DFT-PBEsol run on BaCoTe2O8 [C2/m] finished: bulk modulus B = 40 GPa
DFT-r2SCAN run on K₅CoSeO₂ [P4/mmm] finished: maximum local spin moment = 1.754 μ_B
optB88-vdW run on AgInTe2 [I-42d], Re substituting for Ag, 1 in 10 (remark: doubtful) finished: total spin moment per cell = 0.248 μ_B, maximum local spin moment = 0.122 μ_B
DFT-HSE06 run on LaZnPS(112̄0) [R3̄m], 10.8 Å thick film finished: average nearest-neighbor distance = 2.553 Å, slab thickness between the outermost nuclei = 9.715 Å, shortest interatomic contact = 2.356 Å
DFT-r2SCAN run on CrAl₄, (101) surface slab, ~12 Å thick ({215} of the parent tetragonal lattice), outermost Al replaced by Au (remark: doubtful) finished: workfunction = 4.55 eV
optB88-vdW run on Zr₃RhCo₂Ga₃, (101̄0) surface slab, slab thickness of about 12 Å, surface indexed in the ordered cell finished: workfunction = 3.73 eV
DFT-PBEsol run on IrGaGe₂(010) [Cmcm], 12.8 Å thick film finished: workfunction = 4.62 eV
DFT-HSE06 run on Ta2Ni4AlGe5 [I4/mmm] finished: formation energy = -0.13 eV/atom
optB88-vdW run on CaPdAuAg(100) [I4̄m2], 4.2 Å thick film finished: DOS within ~0.2 eV of E_F = 0.317 states/eV per atom
DFT-HSE06 run on TiTa₂Sb [P4₂/mmc] finished: DOS within ~0.4 eV of E_F = 0.741 states/eV per atom
DFT-r2SCAN run on Ti5MnRh4 [P4/mmm], (110) surface, 4.2 Å film finished: average nearest-neighbor distance = 2.488 Å, slab thickness between the outermost nuclei = 2.217 Å, shortest interatomic contact = 2.383 Å
HSEsol run on ordered CaGa₁.₅Al₀.₅(010) [Cm], 9.0 Å thick film finished: calculated band gap = 0.00 eV
GAM run on VF₃(001) [Pnma], 7.8 Å thick film finished: workfunction = 6.13 eV
MS1 run on Ca₂Ni₂OF₁₁ [P1], distant dopant pair finished: total spin moment per cell = 2 μ_B, maximum local spin moment = 0.780 μ_B
DFT-PBEsol run on ZrW₂ [P6₃/mmc] finished: average volume per atom = 18.2 Å³/atom [expt.: ZrW2 (Fd-3m): volume = 18.40 Å³/atom (diffraction)]
DFT-HSE06 run on Sr₂CoPtO₆, (100) surface slab, thickness ~8 Å, S replacing the outermost O atoms finished: net magnetic moment μ = 0.30 μB per atom